Computed values

* hexagonal-diamond Ge [P63/mmc, No. 194], -2% [1-100] uniaxial strain: LDA volume per atom 22.5 A^3/atom; vs expt.: unstrained Ge (Fd-3m): volume 22.64 Å³/atom (298 K, diffraction)
* monoclinic ordered In1.5Ga0.5NAs [Cm, No. 8]: r²SCAN volume per atom 19.8 A^3/atom
* rhombohedral ordered GaAs0.6Sb0.4 [R3m, No. 160]: GGA-PBEsol lowest optical phonon frequency at Γ (imaginary shown as negative) 34.87 cm-1
* trigonal Sc2Ti3N4 [P-3m1, No. 164], using the Sc2Hf3N4 cell parameters: r²SCAN average nearest-neighbor distance ⟨d_NN⟩ 2.207 Å, mean first-shell distance ⟨R⟩ for the Ti site 2.183 Å
* hexagonal Zr4GeC2As [P-6m2, No. 187]: r2SCAN+SOC density of states within about 0.2 eV of the Fermi energy 0.356 states/eV per atom
* SrPb5Si2Cl4 [C2/m]: r²SCAN E_form -0.75 eV atom⁻¹
* triclinic AuGaTe2 [P1, No. 1], biaxially strained by +1% in the (001) plane, cell otherwise fixed: rVV10 lowest optical phonon frequency at Γ (imaginary shown as negative) 24.86 cm-1
* TaCo2Ga [Fm-3m], -3.6% biaxial strain in the (001) plane, other dimensions held: HSE theoretical bandgap 0.00 eV